Within r2SCAN meta-GGA, VMo₂NbO₈ (space group P2/m) (+0.5% (100) biaxial strain) is found to have a density of states within about 0.4 eV of the Fermi level of 0.584 states/eV per atom, an energy relative to the unstrained cell of 0.414 meV/atom and a mean in-plane stress, positive in tension of 1.411 GPa. Hg₂Cd₄S₃Se₃ (space group P3m1) (+1.6% (0001) biaxial strain) was studied in evGW0@r2SCAN, where its calculated smallest direct gap equals 0.771 eV. Cd2LaRh (space group Cmcm) was studied in r2SCAN meta-GGA, where its longest distance from Rh to its first shell of neighbours equals 3.154 Å. Within r2SCAN+D3(BJ), TaNbI₆Br₂ (space group C2) (under uniaxial strain of -1.5% in the [010] direction) (remark: doubtful) is found to have a hole mass (harmonic mean over directions) of 0.687 m_e. Within PET-MAD-S 1.6 (machine-learned potential), Ba₃Sn₂GeF₁₈ (space group R32) is found to have a lowest optical phonon at the zone centre (negative if imaginary) of -53.82 cm⁻¹. Within MACE-MPA-0 (machine-learned potential), Co₃Cu₃Al₂ (space group Amm2) (+0.75% (001) biaxial strain) is found to have a volume of 11.9 Å³ per atom. Within DFT (PBEsol), Zr₆CSn (space group R3̄) is found to have a formation energy of -0.41 eV per atom. Within DFT (PBEsol), FeCo5Al4 (space group P4/mmm) (at 5 GPa) is found to have a density of states within about 0.2 eV of the Fermi level of 0.453 states/eV per atom, a spin polarisation near the Fermi level of 10.05 %, a largest spin moment on one atom of 2.736 μB, a magnetocrystalline anisotropy (positive for an easy axis) of 0.018 meV/atom, a magnetocrystalline anisotropy per volume (positive for an easy axis) of 0.260 MJ/m³ and an orbital moment of the most magnetic element of 0.049 μB. Within SOGGA, alpha-TiPd (under uniaxial strain of +1% in the [001] direction) is found to have a density of states within about 0.2 eV of the Fermi level of 1.148 states/eV per atom, a mean Fermi velocity of 2.998 10⁵ m/s, an energy relative to the unstrained cell of 0.670 meV/atom and a uniaxial stress, positive in tension of 1.914 GPa. Within HSE06 hybrid DFT, SrAu₂GeS₂Se₂ (space group P2₁2₁2) (P21212-type order, 54% pairs of dissimilar atoms) (remark: doubtful: the cells may differ in a second way, such as a distortion that only some of them made, so their differences needn't come from the stated change) is found to have an energy relative to the C2 order of -2.374 meV/atom. Pt₃PdFe₄ (space group P4mm) was studied in PET-OMat-S (machine-learned potential), where its lowest optical phonon at the zone centre (negative if imaginary) equals 40.32 cm⁻¹. Within SevenNet-0 (machine-learned potential), Sr₆CSeCl₆ (space group P4/mmm) (lattice fixed to that of Sr₆CTeCl₆) is found to have a shear modulus (Hill average) of 16.91 GPa, a Young's modulus (Hill average) of 42.83 GPa, an elastic constant C11 of 65.72 GPa, an elastic constant C12 of 10.29 GPa, an elastic constant C13 of 11.36 GPa and an elastic constant C33 of 78.88 GPa. LaNiO₆Br (space group P312) (FM configuration) was studied in DFT (PBEsol), where its largest spin moment on one atom equals 1.469 μB. TaIr₃O₈ (space group R3̄) was studied in r2SCAN meta-GGA, where its elastic constant C33 equals 422.4 GPa, its elastic constant C44 equals 149.0 GPa, its Poisson's ratio (Hill average) equals 0.312, its longitudinal speed of sound in a polycrystal equals 6.358 km/s, its transverse speed of sound in a polycrystal equals 3.326 km/s and its elastic Debye temperature equals 514.6 K. Within r2SCAN+D3(BJ), titanium tritelluride (space group P2₁/m) (under uniaxial strain of -1.5% in the [100] direction) is found to have a calculated band gap of 0.00 eV. Mn₃Al₂Ge (space group Cmmm) was studied in PBEsol+DMFT, where its largest lasting moment of a d shell in the paramagnet equals 2.246 μB and its largest instantaneous moment of a d shell equals 2.753 μB. Within HSE06@PBE, Al₄GaNP₄ (space group Imm2) (under uniaxial strain of +1% in the [001] direction) is found to have a calculated smallest direct gap of 1.428 eV. Within EAM (force field), CoNiCu₃ (space group Cm) is found to have a volume of 11.5 Å³ per atom. Tb3ZrAs4 (space group Cmmm) was studied in PET-OMat-S (machine-learned potential), where its volume equals 23.6 Å³ per atom. Within MACE-MPA-0+D3(BJ) (machine-learned potential), Bi₂TeO₆ (space group Cmce) is found to have a volume of 13.8 Å³ per atom. Within DFT (PBEsol), MgLa₂SiS₆ (space group R3̄) is found to have a shear modulus (Hill average) of 18.62 GPa, a Young's modulus (Hill average) of 51.39 GPa, an elastic constant C11 of 120.6 GPa, an elastic constant C12 of 64.28 GPa and an elastic constant C13 of 42.59 GPa. Within SevenNet-0 (machine-learned potential), Cd₂Bi₂O₇ (space group C2/m) (remark: without LO-TO splitting) is found to have a highest zone-center phonon frequency of 629 cm⁻¹. wurtzite-derived zinc silicon nitride (applied [100]–[010] shear of +1.8%) was studied in r2SCAN meta-GGA, where its onset of strong absorption (10 per μm) equals 5.346 eV, its reflectance at 589 nm equals 14.20 %, its refractive index at 589 nm equals 2.209, its extinction coefficient at 589 nm equals 0.000, its refractive index at 193 nm equals 2.882 and its extinction coefficient at 193 nm equals 0.857. When ZnSiN2 (Pna21) is measured, the refractive index is 2.205 (film, at 676.4 nm, along c, TE max guided mode, assumed to be n_z). SnPbTi₂O₆ (space group Amm2) was studied in mBJ (remark: doubtful), where its mean electron effective mass equals 1.21 electron masses. Cu₂HfTe₃ (space group C2/m) (under uniaxial strain of -3.6% in the [100] direction) was studied in HSE06 hybrid DFT, where its lattice constant a equals 19.65 Å, its lattice constant b equals 4.120 Å, its lattice constant c equals 7.334 Å, its density equals 7.755 g/cm³, its mean distance to the nearest neighbour equals 2.621 Å and its shortest distance from Te to its first shell of neighbours equals 2.594 Å. Experiment gives Cu2HfTe3 (C2/m) a = 20.188, b = 4.054, c = 7.216 Å (crystal structure determination, on the paper's own axes). Within DFT (PBEsol), CeNiSi (space group P6₃/mmc) is found to have a volume of 18.0 Å³ per atom. strontium tellurite (space group P2₁/c) was studied in DFT (PBEsol), where its formation energy equals -2.03 eV per atom. sodium pyrosilicate (space group C2/m) was studied in r2SCAN meta-GGA, where its mean electron effective mass equals 0.59 electron masses. Within PET-OMat-S (machine-learned potential), V₃Si₄C₇ (space group R3m) (pressure: 7.5 GPa) is found to have a volume of 10.6 Å³ per atom. Within AM05, VCd₃ (space group Pm3̄m) (under uniaxial strain of -1.5% in the [110] direction) (remark: not the ground state) is found to have a net magnetic moment of 0.61 μB per atom. Within r2SCAN meta-GGA, Cu3VSSe3 (space group R3m) is found to have a mean electron effective mass of 1.66 electron masses. Within r2SCAN meta-GGA, CsReCl₆ (space group R3̄m) (pressure: 3 GPa) is found to have a lattice constant a of 6.508 Å, a lattice constant c of 17.55 Å, a density of 4.116 g/cm³, a mean distance to the nearest neighbour of 2.468 Å, a shortest distance from Cl to its first shell of neighbours of 2.303 Å and a longest distance from Cl to its first shell of neighbours of 2.303 Å.